Simulation summary

GLLB-SC run on zinc-blende SZn in F4̄3m, #216, +3% biaxial strain in the (001) plane finished: calculated direct band gap = 3.426 eV; vs measured: unstrained SZn (F-43m): band gap = 3.7 eV (295 K, optical transmission)
HSE06 run on Ge3Si in P3m1 finished: calculated direct band gap = 0.534 eV
HSE06 run on monoclinic NbO₅V in Cm, #8, +6.75% shear strain between [010] and [100] finished: calculated direct band gap = 3.319 eV
B3PW91 run on trigonal GaInP₂ in P3m1, #156 finished: calculated direct band gap = 1.584 eV; vs measured: Ga0.5In0.5P (alloy, F-43m): band gap = 1.98 eV
B3LYP run on tetragonal NbO₄Sc in P4̄m2, #115 finished: calculated direct band gap = 3.884 eV; vs measured: NbO4Sc (P2/c): optical gap = 4.8 eV (from a fit with excitons, not a Tauc plot, at room temperature, by diffuse reflectance, on a powder)
HSE06 run on ZrSSe in P3m1 finished: calculated direct band gap = 2.006 eV
PBE0@PBE run on hexagonal Ge₂Sb₂Te₅ in P3̄m1, #164, +1% uniaxial strain along [1-100], other dimensions held finished: calculated direct band gap = 1.040 eV; vs measured: unstrained Ge2Sb2Te5 (hexagonal, P-3m1): optical gap = 0.5 eV
LDA run on Mg6As3P in R-3m finished: calculated direct band gap = 0.670 eV
HSE06@PBE run on KNbO2S in P4mm finished: calculated direct band gap = 3.182 eV
r²SCAN run on tetragonal N₃Sc₂Y in I4/mmm, #139, +2.4% biaxial strain in the (001) plane, other dimensions held finished: calculated direct band gap = 0.777 eV
HSEsol run on Hf4SnPtS12, sheet finished: calculated direct band gap = 2.179 eV
PBEsol run on α-CdIn₂Se₄, +6.75% shear strain between [110] and [001] finished: calculated direct band gap = 0.695 eV; vs measured: unstrained CdIn2Se4 (pseudocubic, P-42m): smallest direct gap = 1.72 eV (300 K, optical)
PBEsol run on In2Ga3AsN4 in P1, +1.6% uniaxial strain along [001] finished: calculated direct band gap = 0.222 eV
PBEsol run on tetragonal CdTe₂Zn in P4̄m2, #115 finished: calculated direct band gap = 0.668 eV
HSE06@PBE run on orthorhombic AlLaO₃ in Imma, #74, +1.12% shear strain between [100] and [010] finished: calculated direct band gap = 5.781 eV; vs measured: unstrained AlLaO3 (perovskite, R-3c): band gap = 5.6 eV
HSE06@PBE run on In2GaAlN4 in Pm, +5.4% shear strain between [001] and [010] finished: calculated direct band gap = 1.775 eV